HSEsol gives a (001)-oriented surface of Mg₄In₄Sn [I4/mmm, #139] (6.6 Å thick film) a theoretical Eg of 0.00 eV.
HSE06+D3(BJ) predicts that ordered Hf₀.₇₅Ti₀.₂₅Bi [Pmmn, #59] has a theoretical Eg of 0.00 eV.
HSE12 gives CdGaAsSe [R3m] a theoretical Eg of 1.35 eV.
LDA predicts that a (110)-oriented surface of Ag₇Al₃ [Pmm2, #25] (9.4 Å thick film) has a theoretical Eg of 0.00 eV.
r2SCAN+rVV10 gives a two-dimensional crystal of 2H-tungsten(IV) sulfide (2-layer-thick film) a theoretical Eg of 1.54 eV. Measurements on WS2 (P63/mmc) find a band gap of 2.19 eV (film, 2 layers, UPS and inverse photoemission).
r2SCAN gives a (110)-oriented slab of ordered Cd₀.₅Zn₀.₅S (film thickness ca. 10 Å, Miller–Bravais indices {21-30} in the hexagonal parent, O substitution at the outermost S positions) a theoretical Eg of 2.18 eV.
HSE06 gives a (100)-oriented surface of AuAl [Pnma, #62] (6.2 Å thick film) a theoretical Eg of 0.00 eV. As measured, bulk AuAl (monoclinic B31, P21/m) has a band gap of 0 eV (metallic, no gap).
r2SCAN predicts that a (100)-oriented surface of CuGa₂AsTe₂ [I4̄m2, #119] (10.4 Å thick film) (remark: doubtful: the gap is so narrow that the bands may be crossed or inverted) has a theoretical Eg of 0.04 eV.